Computed values

With r2SCAN, we obtain for Er2Sn2O7 [Fd-3m] a ΔH_f of -2.86 eV atom⁻¹.
Calculations on Ru2 Tc1 [Cmcm] with r2SCAN yield a ΔH_f of -0.07 eV atom⁻¹.
Calculations on LiBa3N [P63/mmc] with r2SCAN yield a ΔH_f of -0.38 eV atom⁻¹.
With r2SCAN+U, we obtain for O′3-type Na3Co2SbO6 a ΔH_f of -1.73 eV atom⁻¹.
Calculations on Ni7 Ta1 [I4/mmm] with r2SCAN yield a ΔH_f of -0.12 eV atom⁻¹.
With r2SCAN+U, we obtain for HfV2O6 [Pmn21] a ΔH_f of -2.89 eV atom⁻¹.
With r2SCAN, we obtain for Cu2 Ge1 Se3 Te1 Zn1 [Cm] a ΔH_f of -0.37 eV atom⁻¹.
With r2SCAN, we obtain for Al2 Nb1 [Pnma] a ΔH_f of -0.42 eV atom⁻¹.
With r2SCAN, we obtain for C4 Nb3 Sc1 [Cmmm] a ΔH_f of -0.73 eV atom⁻¹.
Calculations on B3 Bi2 K3 O9 [P21/c] with r2SCANh yield a ΔH_f of -2.05 eV atom⁻¹.
Calculations on As1 Bi2 Th3 [P-3m1] with r2SCAN+rVV10 yield a ΔH_f of -1.03 eV atom⁻¹.
With r2SCAN+rVV10, we obtain for B1 Li1 Se2 [I-42d] a ΔH_f of -0.67 eV atom⁻¹.
With r2SCAN, we obtain for O3 Ra1 Si1 [R-3m] a ΔH_f of -2.86 eV atom⁻¹.
Calculations on Ni2 O6 Sb1 Tl1 [R3] with r2SCAN+U yield a ΔH_f of -1.31 eV atom⁻¹.
Calculations on Bi2 Gd6 Ru1 [P-62m] with r2SCAN yield a ΔH_f of -0.66 eV atom⁻¹.
Calculations on ScNi2In [Fm-3m] with r2SCAN yield a ΔH_f of -0.45 eV atom⁻¹.
With r2SCAN, we obtain for B6 Co12 Y1 [R-3m] a ΔH_f of -0.25 eV atom⁻¹.
Calculations on K3BaNb4O12 [Im-3m] with r2SCAN yield a ΔH_f of -2.88 eV atom⁻¹.
Calculations on Al1 Cu1 Se4 Si1 [I-4] with r2SCAN yield a ΔH_f of -0.65 eV atom⁻¹.
Calculations on C1 Mn2 Zn1 [P63/mmc] with r2SCAN yield a ΔH_f of -0.08 eV atom⁻¹.
Calculations on Ba3 Ga2 O6 [I4/mmm] with r2SCAN yield a ΔH_f of -2.54 eV atom⁻¹.
With r2SCAN, we obtain for Au2InGa [Pmmn] a ΔH_f of -0.23 eV atom⁻¹.
With r2SCAN, we obtain for Ag3 As1 Se4 [Pmn21] a ΔH_f of -0.11 eV atom⁻¹.
With r2SCAN, we obtain for Y2AsBr2 [P-3m1] a ΔH_f of -1.97 eV atom⁻¹.
With r2SCAN+U+rVV10, we obtain for Co2 O8 Te3 [C2/c] a ΔH_f of -1.24 eV atom⁻¹. Experimentally, Co2 O8 Te3 (C2/c) has a formation enthalpy of -1514 kJ/mol (powder, 298.15 K, acid-solution calorimetry in 5 N HCl).
Calculations on Ag2 Ba1 Ge1 S4 [P3121] with r2SCAN yield a ΔH_f of -0.93 eV atom⁻¹.
Calculations on ordered ZnSiSb0.5As1.5 [C2] with r2SCAN yield a ΔH_f of -0.20 eV atom⁻¹.
Calculations on Bi2 In5 Te1 [I4/mcm] with r2SCAN+rVV10 yield a ΔH_f of -0.05 eV atom⁻¹.
With r2SCAN+rVV10, we obtain for Ag3 Cs3 P2 [R-3m] a ΔH_f of -0.41 eV atom⁻¹.
Calculations on Al2 Ca3 O6 [R-3] with HSE06 yield a ΔH_f of -3.04 eV atom⁻¹. Measurements on Al2 Ca3 O6 (Pa-3) find a formation enthalpy of -3600 kJ/mol (298 K).
Calculations on C [Fd-3m] with r2SCAN+rVV10 yield a ΔH_f of 0.07 eV atom⁻¹. In experiments on it, the formation enthalpy is 1.896 kJ/mol (diamond, 298 K).
With r2SCAN, we obtain for Hf2SnP [P63/mmc] a ΔH_f of -0.89 eV atom⁻¹.